| formula | symmetry | method | formation energy from the elements [eV per atom] | experiment |
|---|---|---|---|---|
| MgPt₄Ti₃ | Pmma | r2SCAN | -0.94 | - |
| NiAs-type BiNi | P6₃/mmc | r2SCAN | 0.02 | formation enthalpy -7.41 kJ/mol (at 298 K, by solution calorimetry) |
| FeHO₁₄P₄Ra₂ | P1 | r2SCAN+U | -2.62 | - |
| Mg6AgIn3 | P21/m | r2SCAN | -0.11 | - |
| GePd₈Sb₂ | Immm | r2SCAN | -0.40 | - |
| Ca₂NRuZn | P4/mmm | r2SCAN | -0.50 | - |
| CaF₈In₂ | C2/m | r2SCAN | -3.10 | - |
| C₁₂H₁₆CuN₂O₈ | P1̄ | r2SCAN+rVV10 | -0.52 | - |